At the GGA-PBE level, Na₂TaNbO₆ (space group R3̄) shows a theoretical band gap of 2.3 eV.
According to revPBE, WMo (space group Cmmm) has a theoretical band gap of 0.0 eV.
According to GGA-PBEsol, In₂S₂Te (space group I4/mmm) has a theoretical band gap of 0.0 eV.
According to HSE06@PBE, wurtzite ZnO (space group P63mc) (+0.8% uniaxial strain along [1-100]) has a theoretical band gap of 2.4 eV. Experimentally, unstrained ZnO (wurtzite, P63mc) has a band gap of 3.2 eV.
According to r²SCAN, CdZn2Se3 (space group P63mc) has a theoretical band gap of 1.4 eV.
At the HSE06@PBE level, GaB₅N₃P₃ (space group P6̄m2) (at 2 GPa) shows a theoretical band gap of 0.9 eV.
According to HSE, an ultrathin sheet of PbO has a theoretical band gap of 3.4 eV.
According to HSE06@PBE, AlB₇N₈ (space group Pmm2) (at 1 GPa) has a theoretical band gap of 3.5 eV.
At the GGA-PBE level, beta-Li₃N (space group P6₃/mmc) shows a theoretical band gap of 1.3 eV. As measured, Li3N (hexagonal alpha-Li3N, P6/mmm) has a band gap of 2.18 eV (single crystal, optical measurement).
At the GGA-PBEsol level, KBr (space group Pm-3m) (at 2 GPa) shows a theoretical band gap of 4.3 eV. In the lab, KBr (NaCl structure, Fm-3m) at ambient pressure shows a band gap of 7.49 eV.
At the GGA-PBEsol level, Cu4InBi (space group P-6m2) shows a theoretical band gap of 0.0 eV.
At the PW91 level, LiBiI₄ (space group Imma) shows a theoretical band gap of 1.7 eV.